formula, symmetry, system, theory, remark, static dielectric constant κ, experiment
InYN2, "P4/nmm, tetragonal", -, DFT (PBE), doubtful, 69.6, -
GaP, "R-3m, rhombohedral", (11-20) in-plane biaxial strain of -1%, r2SCAN+D4, -, 11.9, "unstrained GaP (cubic, F-43m): static permittivity 11.1"
cubic ZnTe, -, "ε_[001] = +0.8%, uniaxial", DFT (PBE), doubtful, 12.1, "unstrained ZnTe (zincblende, F-43m): static permittivity 10.4"
GaInO3, "R3c, rhombohedral", -, DFT (PBEsol), -, 14.9, -
2H-SiC, P63mc, -, DFT (PBE), -, 10.6, "SiC (4H, P63mc): static permittivity 10.2"
beta-Ge3N4, P63/m, +2% biaxial strain in the (0001) plane, DFT (PBE), -, 10.5, Ge3N4 (phase not stated): static permittivity 6.5 (film)
B1 CaSe, -, -, DFT (PBE), -, 12.5, static permittivity 7.8
AgCsO, "I4/mmm, tetragonal", I4/m starting geometry, DFT (PBEsol), -, 7.6, -
rutile ZnF2, -, "ε_[001] = -3%, uniaxial", DFT (PBE), -, 8.2, -
MgSiN2, P3m1, "+1.5% biaxial strain in the (0001) plane, other dimensions held", DFT (PBE), -, 10.3, unstrained MgSiN2 (Pna21): static permittivity 9.5 (powder)
cubic perovskite ZrBaO3, -, (110) in-plane biaxial strain of +0.8%, DFT (PBE), -, 76.2, "unstrained ZrBaO3 (perovskite, Pm-3m): static permittivity 43 (298 K)"
InScN2, "R3m, rhombohedral", -, DFT (PBE), doubtful, 13.0, -
alpha-GaN, -, -, DFT (PBEsol), -, 10.4, static permittivity 9 (300 K)
wurtzite CdS, "P63mc, hexagonal", +1.5% biaxial (0001) strain at constant perpendicular cell length, DFT (PBE), doubtful, 10.7, "unstrained CdS (P63mc): static permittivity 9.02 (300 K, for shear acoustic mode)"
periclase (MgO), -, (111) in-plane biaxial strain of +4.5%, DFT (PBE), -, 14.9, "unstrained MgO (cubic, Fm-3m): static permittivity 9.65 (298 K)"
TiRbCsCl6, "F-43m, cubic", -, DFT (PBE), -, 8.5, -
AlSb, F-43m, -, DFT (PBEsol), -, 13.3, static permittivity 11 (300 K)
MgZn3O4, Pmm2, -1.5% biaxial strain in the (001) plane, DFT (PBE), doubtful, 9.0, -
Li3N, P6/mmm, +2% biaxial strain in the (0001) plane, DFT (PBEsol), doubtful, 11.8, "unstrained Li3N (P6/mmm): static permittivity 10.5 (in the basal plane, infrared reflectivity)"
TiO2-II, -, -, DFT (PBEsol), -, 65.5, "TiO2 (rutile, P42/mnm): static permittivity 100 (static)"
half-Heusler CoTiSb, -, (111) in-plane biaxial strain of -2.4%, DFT (PBE), -, 30.5, -
zinc blende AlAs, "F-43m, cubic", -, DFT (PBE), -, 11.6, "static permittivity 10.1 (zincblende, 300 K)"
2H-AlAgO2, -, (0001) in-plane biaxial strain of +1.5%, DFT (PBEsol), -, 10.5, -
CaFCl, "P4/nmm, tetragonal", +1.5% biaxial (001) strain at constant perpendicular cell length, DFT-LDA, -, 10.5, -
Zn2SeS, "P3m1, trigonal", "ε_[11-20] = -2%, uniaxial", r2SCAN+D3(BJ)-ATM, -, 8.7, -
ZnMgO2, "R-3m, rhombohedral", -, DFT (PBE), -, 18.3, -
ilmenite NaSbO3, -, (0001) in-plane biaxial strain of -1.2%, DFT (PBE), -, 7.8, -
B1 CaS, -, (111) in-plane biaxial strain of -1.2%, DFT (PBE), -, 11.8, unstrained CaS (Fm-3m): static permittivity 9.3
Ti2LaKO6, "Amm2, orthorhombic", -, DFT (PBE), -, 267.9, -
AlScO3, "C2/m, monoclinic", +1.6% biaxial (001) strain at constant perpendicular cell length, DFT (PBEsol), -, 12.6, -
MoZnBa2O6, "Fm-3m, cubic", at 16 GPa, DFT (PBEsol), -, 24.8, -
SnHfO4, "Pmma, orthorhombic", -, r2SCAN meta-GGA, -, 6.4, -